r²SCAN gives a (101) slab of tetragonal Co4RuSi5 [No. 123] (11.1 Å film) an electronic DOS in a window of about ±0.2 eV centered on the Fermi energy of 0.295 states/eV per atom, a DOS spin polarization near EF of 8.22 % and a largest atomic spin magnetic moment of 0.988 μ_B.
r²SCAN gives a (10-10) slab of hexagonal Cu2V [No. 191] (14.3 Å film) a vacuum work function of 5.10 eV.
LDA predicts that a (110)-cut slab of SbScSe (about 11 Å thick (on the ordered crystal's own axes), with Al for the outermost Sc) has an electronic DOS in a window of about ±0.2 eV centered on the Fermi energy of 0.501 states/eV per atom.
HSEsol predicts that Sn_Ti (site 1 of 6) in trigonal CNTi2 [No. 156] (1 in 24) has an electronic DOS in a window of about ±0.4 eV centered on the Fermi energy of 0.236 states/eV per atom.
r²SCAN predicts that a (100) slab of monoclinic AcHO2 [No. 4] (8.5 Å film) has a valence band maximum below the vacuum level of 4.64 eV.
r²SCAN predicts that tetragonal Co3IrMoNi3 [No. 115] has an a of 3.634 Å and a lattice constant c of 7.110 Å.
GAM predicts that a (100) slab of tetragonal Cu2InRh [No. 119] (3.9 Å film) has a vacuum work function of 4.13 eV.
MACE-MPA-0 (machine-learned potential) gives tetragonal InSb [No. 129] a volume of 31.2 Å^3/atom. In the lab, InSb (F-43m) shows a volume of 33.85 Å³/atom (diffraction).
mTASK gives KH2MnPO5 [Pmn21] (remark: not the ground state; doubtful) a directional harmonic mean hole mass ⟨1/mh*⟩⁻¹ of 2.199 mₑ.
r²SCAN gives triclinic As2Cu5SbSe8 [No. 1] (middle pair) (remark: doubtful: the reference from which the result counts may be unsound) an E_int of the pair (< 0 for attraction) of -0.837 eV.
HSE06 gives zinc-blende CdSe [F-43m] an a of 6.144 Å, a volumetric mass density of 5.481 g/cm³, a mean distance to the closest neighbouring atom of 2.660 Å and a mean nearest-neighbour (NN) distance of cadmium for a coordination number of 4 of 2.660 Å. When CdSe (F-43m) is measured, a = 6.05 Å (β (cubic)) and the density is 5.74 g/cm³ (zincblende, 300 K).
SG4 predicts that Ga_Zn (next to 6 Ag and 2 Au) in orthorhombic Ag5AuZn6 [No. 65] (1 in 18) (remark: doubtful: it includes the strain energy of another functional's geometry) has a substitutional energy of 0.09 eV.